Crystal	Space group	Functional	Volume [Å³ per atom]	experiment
Nb$_2$ZnAl$_5$	#123	r²SCAN	16	-
Li$_2$HgSiSe$_4$	#121	r²SCAN+rVV10	24	-
Ti$_2$TaB$_4$	#44	r²SCAN	10	-
Zr$_3$Cu$_5$ZnIn	#160	r²SCAN	16	-
ZnN$_4$H$_8$Cl$_2$	#12	r²SCAN+rVV10	9	volume = 9.44 Å³/atom (diffraction)
Li$_5$B$_6$C$_6$	#162	r²SCAN	8	-
Sc$_3$InO$_6$	#146	r²SCAN	12	-
MgPo	#216	r²SCAN	37	-
Na$_2$Sr$_2$N	#164	r²SCAN+rVV10	33	-
Na6Fe3(PO4)4	P-1	r²SCAN+U	11	-
Ni$_2$FeS$_3$	#189	r²SCAN	14	-
ScMgRhSn	#216	r²SCAN	18	-